Simulation summary

Formula; Space group; Case; lab value; Functional; Remark; Result
Fe3Si; Fm-3m; -; formation enthalpy -93.8 kJ/mol, or -0.243 eV/atom (298 K); DFT-PBE; -; enthalpy of formation -0.3 eV atom⁻¹
Ag₃CoNi₂; Cm, #8; -; -; DFT-PBEsol; -; "spin polarisation near the Fermi level -74.11 %; largest atomic spin magnetic moment 1.770 μ_B"
GeNi₂Si; Pmm2, #25; -; -; r2SCAN+rVV10; -; "N(E) within ~0.2 eV of E_F 0.437 states/eV per atom; Fermi-surface average of v_F 5.681 10⁵ m/s"
I₃NiRb; P6₃/mmc, #194; -; -; DFT-r2SCAN; -; largest atomic spin magnetic moment 1.414 μ_B
O₄SiSn; P2₁/c, #14; ε_biax = +1.2% in the (001) plane; -; GLLB-SC; -; directional harmonic mean hole mass ⟨1/m_h*⟩⁻¹ 1.839 mₑ
Ba2ZrSnO6; P4/mmm; -1.2% biaxial strain in the (001) plane; -; DFT-r2SCAN; doubtful; directional harmonic mean hole mass ⟨1/m_h*⟩⁻¹ 1.474 mₑ
Cd₃F₈Zn; Cmmm, #65; -; -; SevenNet-l3i5 (machine-learned potential); -; enthalpy of formation -2.3 eV atom⁻¹
HfO₈Ti₂Zr; C222, #21; -; -; DFT-PBE; -; computed bandgap 2.2 eV
S₅Te₃V₂W₂; Cm, #8; -; -; r2SCAN+D3(BJ); -; mean atomic volume 20 Å3/atom
CsTe2O6; R-3m; -; volume 15.55 Å³/atom (298 K, diffraction); PET-MAD-S 1.6 (machine-learned potential); doubtful; mean atomic volume 16 Å3/atom
TaS2; -; sheet; -; DFT-PBEsol; -; lowest zone-center optical phonon frequency (negative if imaginary) 224.4 cm-1
Be₄Se₃Te; P4̄3m, #215; -; -; DFT-PBEsol; -; directional harmonic mean hole mass ⟨1/m_h*⟩⁻¹ 0.323 mₑ
magnesium germanium nitride (MgGeN₂); P2₁/c, #14; -; -; RPBE; -; directional harmonic mean hole mass ⟨1/m_h*⟩⁻¹ 0.899 mₑ
BaHf₂O₆Sr; P4/nbm, #125; -; -; DFT (LDA); -; computed bandgap 3.7 eV
GePb₂Se₃; P3̄m1, #164; -; -; PBE0; -; computed bandgap 0.9 eV
NaBa3N; P63/mmc; -3% biaxial strain in the (10-10) plane, other dimensions held; -; DFT-PBEsol; -; "average nearest-neighbor distance 2.952 Å; shortest Ba nearest-neighbour distance 2.671 Å; first-shell Ba bond distance (max.) 2.681 Å"
cadmium sulphide (CdS); P6̄m2, #187; -; -; PBE+D3(BJ)+SOC; doubtful; N(E) within ~0.4 eV of E_F 0.176 states/eV per atom
Ge₃N₈Si₃; R3, #146; ε_biax = -1.2% in the (0001) plane; -; DFT-PBE; -; mean atomic volume 10 Å3/atom
lead(II) fluoride (PbF₂); Fm3̄m, #225; ε_biax = +3% in the (111) plane; -; PET-OMAD-S (machine-learned potential); -; "strain energy 7.698 meV/atom; mean in-plane normal stress in the tension-positive convention 2.461 GPa"
Fe2CoNi; P4/mmm; +4.5% shear strain between [001] and [100]; -; DFT-r2SCAN; -; "N(E) within ~0.4 eV of E_F 0.710 states/eV per atom; spin polarisation near the Fermi level -64.67 %; largest atomic spin magnetic moment 3.182 μ_B"
C₅Ge₃; Cm, #8; -; -; GFN1-xTB (tight binding); -; mean atomic volume 13 Å3/atom
Pb2ZrTiO6; Pmm2; -; -; DFT-PBEsol; without LO-TO splitting; ω_max(Γ) 714 cm-1
As₂Ge₂Te₅; P3̄m1, #164; ε_biax = -1% in the (0001) plane; -; HSE06@PBE; -; computed bandgap 0.5 eV
TaWTe4; P-6m2; -; -; DFT (LDA); -; N(E) within ~0.2 eV of E_F 0.555 states/eV per atom
scandium aluminate (ScAlO₃); -; nanosheet; -; PBEsol+SOC; doubtful; directional harmonic mean hole mass ⟨1/m_h*⟩⁻¹ 8.495 mₑ
CrN₂Nb; P4/mmm, #123; -; -; AM05; -; magnetic moment 0.6 μB/atom
Pb₂Rh₃Se₂; R3̄m, #166; at a pressure of 2 GPa; Pb2Rh3Se2 (R-3m) at ambient pressure: melting point 1121 K (powder, DTA peak in sealed silica ampoule); DFT-PBEsol; -; "N(E) within ~0.2 eV of E_F 0.464 states/eV per atom; m.p. 1131 K"
Cs2Cu3MnO4; Ibam; -; -; DFT-r2SCAN; -; magnetic moment 0.6 μB/atom
R8 germanium; -; -; Ge (Fd-3m): volume 22.63 Å³/atom (diffraction); DFT-PBE; -; mean atomic volume 22 Å3/atom
CGeSi₂; P3m1, #156; at a pressure of 16 GPa; -; GFN1-xTB (tight binding); -; mean atomic volume 14 Å3/atom
CoCu₂Ti; Pmmm, #47; -; -; DFT (LDA); -; magnetic moment 0.0 μB/atom
O₂PbSeZr; P4mm, #99; +2% biaxial strain in (100), no Poisson relaxation; -; DFT (LDA); -; "directional harmonic mean hole mass ⟨1/m_h*⟩⁻¹ 0.571 mₑ; strain energy 9.620 meV/atom; mean in-plane normal stress in the tension-positive convention 4.123 GPa"